crystal & symmetry & case & theory & average volume per atom [Å^3/atom] & observed \\
\hline
barium (Ba) & Fm-3m, No. 225 & - & PBEsol & 58.8 & Ba (Im-3m): volume = 63.44 Å³/atom (300 K, diffraction) \\
sodium nitrite (NaNO$_2$) & Imm2, No. 44 & -3.6% isotropic strain within the (100) plane & PBEsol & 12.8 & unstrained NaNO2 (Imm2): volume = 13.83 Å³/atom (diffraction) \\
CdMn2SnO6 & R3 & - & MACE-MPA-0 (machine-learned potential) & 12.0 & - \\
SnTiO$_4$ & R-3m, No. 166 & - & CHGNet 0.3.0 (machine-learned potential) & 10.4 & - \\
GeSc$_2$Se$_2$Te$_2$ & Pmm2, No. 25 & -0.75% isotropic strain within the (010) plane & PBE & 26.4 & - \\
ZrHfSr$_2$O$_6$ & Fm-3m, No. 225 & under 5 GPa & PET-OMAD-S (machine-learned potential) & 13.5 & - \\
VZr$_2$HfN$_4$ & Pmm2, No. 25 & spin-paired calculation & PBE & 11.3 & - \\
AlGa$_3$Ni$_2$La$_2$ & Amm2, No. 38 & +1.5% isotropic strain within the (010) plane & r2SCAN+rVV10 & 20.2 & - \\